First-principles data

compound & symmetry & case & experimental value & functional & remark & calculated E$_{g}$ [eV] \\
\hline
beta-WB & #63 & +1.6% strain along [010], no Poisson relaxation & unstrained WB (Cmcm): band gap = 0 eV (a metal, no gap) & DFT-r2SCAN & - & 0.0 \\
Mo$_{2}$CaSrO$_{8}$ & #82 & - & - & r2SCAN50 & - & 8.3 \\
ZnHg$_{4}$Se$_{2}$Te$_{3}$ & #160 & - & - & DFT-PBEsol & - & 0.0 \\
AlSc$_{6}$N$_{7}$ & #139 & at 6 gigapascals & - & DFT-HSE06 & - & 0.9 \\
AlBrI$_{2}$ & #2 & at 8 gigapascals & - & r2SCAN+D3(BJ) & - & 1.0 \\
HfLaPO$_{6}$ & #149 & - & - & DFT-HSE06 & - & 5.1 \\
HfBaSb$_{2}$O$_{8}$ & #164 & - & - & DD-r2SCANH & - & 5.6 \\
NaClF & I4/mmm & -1.6% biaxial strain in the (110) plane & - & SCAN0 & doubtful: the cell may not be fully relaxed & 4.7 \\
WMoZrN$_{3}$ & #44 & in the unit cell of ZrMoCrN$_{3}$ & - & DFT-r2SCAN & - & 0.0 \\
Ga$_{4}$NAs$_{3}$ & #8 & +0.75% shear, axes [010] and [100] & - & DFT-PBEsol & - & 0.0 \\
Mo$_{5}$NbTi & #42 & - & - & DFT-HSE06 & - & 0.0 \\
TiLiNaTeO$_{6}$ & #146 & - & - & DFT-r2SCAN & - & 3.3 \\